First-principles data

- IrPtCu6 (P4/mmm): GGA-PBEsol density of states within about 0.2 eV of the Fermi energy 0.667 states/eV per atom, isotropic shear modulus μ (Hill approximation) 62.92 GPa, Hill-averaged Young's modulus 171.5 GPa, elastic stiffness c11 246.3 GPa, elastic stiffness c12 190.9 GPa, elastic stiffness c13 187.8 GPa
- Nb2VZn (P4/mmm): r²SCAN mean atomic volume 16 Å^3/atom
- WNi2 (Immm): SevenNet-0 (machine-learned potential) wavenumber of the lowest-lying optical phonon at the Brillouin zone centre (negative if imaginary) 138.0 cm⁻¹
- W3Mo3Al2 (R32): GGA-PBEsol (remark: without LO-TO splitting) maximum zone-center phonon frequency (no LO-TO splitting) 354 cm⁻¹
- Ga2TeSe2 (Cm): vdW-DF2 mean atomic volume 31 Å^3/atom; vs measured: Ga2TeSe2 (I41md): volume 28.26 Å³/atom (diffraction)
- In2B6N5P3 (P3m1): DFT-LDA density of states within about 0.4 eV of the Fermi energy 0.062 states/eV per atom
- thallium(I) telluride (P-3m1): PET-OMat-S (machine-learned potential) mean atomic volume 39 Å^3/atom; vs measured: Tl2Te (C2/c): volume 32.68 Å³/atom (293 K, diffraction)
- WMoS4 (P-6m2), -2% uniaxial strain along [11-20]: r²SCAN+D3(BJ) average lateral strain 0.375 %
- IrCu2Al (F-43m): LDA (VWN) density of states within about 0.2 eV of the Fermi energy 0.348 states/eV per atom, average electron speed at the Fermi level 7.257 10⁵ m/s
- Hf3TiBi2P2 (P3m1): r²SCAN (remark: without LO-TO splitting) maximum zone-center phonon frequency (no LO-TO splitting) 377 cm⁻¹
- CaIrAl3 (I4mm): SG4 mean atomic volume 19 Å^3/atom
- LaPd4Au (Cmmm): GGA-PBEsol mean atomic volume 18 Å^3/atom
- Ti2CO (P4/mmm): GGA-PBEsol ΔE_f -1.8 eV atom⁻¹
- MgTe (P-3m1): r²SCAN+D3(BJ) mean atomic volume 33 Å^3/atom; vs measured: MgTe (P63mc): volume 32.42 Å³/atom (diffraction)
- NbVAl6 (P4/mmm): GGA-PBEsol mean atomic volume 15 Å^3/atom
- CoAl4 (I4/mmm), +2.25% shear strain between [110] and [001]: GGA-PBEsol electron-phonon resistivity at 300 K 8 uOhm cm
- Sc2ZnO4 (R3m), at 4 GPa: GGA-PBEsol wavenumber of the lowest-lying optical phonon at the Brillouin zone centre (negative if imaginary) 90.82 cm⁻¹, lattice thermal conductivity (κ_xx + κ_yy + κ_zz)/3 at 300 K 7.336 W/m-K, basal-plane (⊥ c) lattice thermal conductivity at T = 300 K 8.264 W/m-K, lattice thermal conductivity κ_L along c at 300 K 5.479 W/m-K, average κ_L at 300 K (isotopically pure) 7.410 W/m-K
- SrHg2Sn2 (I4/mmm): r²SCAN ΔE_f -0.3 eV atom⁻¹
- Ta3MoN4 (P-6m2): HSE (remark: without LO-TO splitting) maximum zone-center phonon frequency (no LO-TO splitting) 640 cm⁻¹
- PbGeSi3 (R3m), on the lattice of SnGeSi3: mBEEF density of states within about 0.2 eV of the Fermi energy 0.104 states/eV per atom
- Li2ClBr (R-3m): DFT-LDA mean atomic volume 17 Å^3/atom
- Ta2Nb2Co4Si3Ge (I-42m): HSE Γ-point frequency of the computational cell's topmost phonon branch 381.8 cm⁻¹, ΔE_mix vs. P-4m2 TaNbCo2Si2 and P-4m2 TaNbCo2Ge2 -0.713 meV atom⁻¹
- ZrZnBi (I4/mmm): GGA-PBEsol elastic stiffness c33 146.5 GPa, elastic stiffness c44 38.57 GPa, isotropic Poisson ratio (VRH) 0.276, longitudinal sound velocity v_l (polycrystalline) 3.703 km s⁻¹, transverse acoustic velocity v_T in polycrystalline form 2.059 km s⁻¹, Debye temperature from elastic constants 243.7 K
- CuAg2C3N3Se2S (Cm): r²SCAN+D4 (remark: doubtful: it includes the strain energy of another functional's geometry) ΔE_f 0.3 eV atom⁻¹